[DFT-PBE] Ti2Al3C4 [#194], ε_biax = +1% in the (11-20) plane: lattice parameter along the a axis = 3.275 Å, unit cell dimension c = 21.55 Å, volumetric mass density = 3.758 g/cm³, mean nearest-neighbour distance = 2.051 Å, distance from aluminum to the closest atom in its first coordination shell = 1.883 Å, longest Al–X distance (X = first-shell neighbor) = 2.070 Å
[DFT-PBEsol] BaSrSb4O12 [P2/m], +1.5% uniaxial strain along [100]: lattice parameter along the a axis = 5.403 Å, cell length b = 9.163 Å, unit cell dimension c = 5.570 Å, volumetric mass density = 5.443 g/cm³, mean nearest-neighbour distance = 2.076 Å, distance from antimony to the closest atom in its first coordination shell = 1.997 Å
[DFT-PBE] TiWNi4 [C2/m], -1% biaxial strain in the (010) plane: lattice parameter along the a axis = 8.476 Å, cell length b = 2.784 Å, unit cell dimension c = 6.851 Å, volumetric mass density = 10.47 g/cm³, mean nearest-neighbour distance = 2.548 Å, distance from tungsten to the closest atom in its first coordination shell = 2.561 Å
[DFT-PBEsol] berlinite (aluminum phosphate), ε_biax = +1.6% in the (0001) plane: lattice parameter along the a axis = 5.067 Å, unit cell dimension c = 11.00 Å, volumetric mass density = 2.485 g/cm³, mean nearest-neighbour distance = 1.570 Å, distance from aluminum to the closest atom in its first coordination shell = 1.744 Å, longest Al–X distance (X = first-shell neighbor) = 1.748 Å; vs observed: unstrained AlPO4 (hexagonal, P3121): density = 2.59 g/cm³ (298 K); unstrained AlPO4 (trigonal alpha-berlinite (alpha-quartz type), P3221): a = 4.948, c = 10.95 Å (powder XRD)